ordered Hf0.5Zr0.5CoAs (P-4m2, No. 115), constrained to the HfZrIr2As2 lattice by PET-OMat-S (machine-learned potential) (remark: without LO-TO splitting) => ω_max(Γ) 205 1/cm
ordered Ba0.25Sr0.75ClI (I4mm, No. 107) by PBEsol (remark: without LO-TO splitting) => ω_max(Γ) 159 1/cm
In3 P1 Sb2 (I-4m2, No. 119) by HSE06 (remark: without LO-TO splitting) => ω_max(Γ) 282 1/cm
C2 K1 Na1 Pd1 (P3m1, No. 156) by MACE-MPA-0 (machine-learned potential) (remark: without LO-TO splitting) => ω_max(Γ) 1842 1/cm
RuB (ruthenium monoboride) (P-6m2, No. 187), (10-10) biaxial strain, ε = +2% by PBEsol (remark: without LO-TO splitting) => ω_max(Γ) 526 1/cm
ordered SnS0.5Se0.5Te (Pm, No. 6) by rVV10 (remark: doubtful: it relaxed to a cell whose proportions differ from the given one's by over 8%; without LO-TO splitting) => ω_max(Γ) 219 1/cm
Co2PdPt5 (I4/mmm), -1.2% uniaxial strain along [001] by PBEsol (remark: without LO-TO splitting) => ω_max(Γ) 248 1/cm
As1 Rh1 Sr1 (P63/mmc, No. 194) by PET-OMat-S (machine-learned potential) (remark: without LO-TO splitting) => ω_max(Γ) 244 1/cm
In1 Ni1 Ru1 Sc1 (F-43m, No. 216) by r²SCAN (remark: without LO-TO splitting) => ω_max(Γ) 241 1/cm
Rh3PdGa2 (P2/m) by r²SCAN (remark: without LO-TO splitting) => ω_max(Γ) 261 1/cm
Al1 K1 O4 Si1 (I-4, No. 82), (110) biaxial strain, ε = +3.6% by r²SCAN (remark: without LO-TO splitting) => ω_max(Γ) 1025 1/cm
SiC (silicon carbide) (Imm2, No. 44), (100) biaxial strain, ε = -0.8% by PBEsol (remark: without LO-TO splitting) => ω_max(Γ) 938 1/cm [expt.: unstrained SiC (3-layer polytype, F-43m): highest zone-centre phonon = 795 cm⁻¹ (Raman)]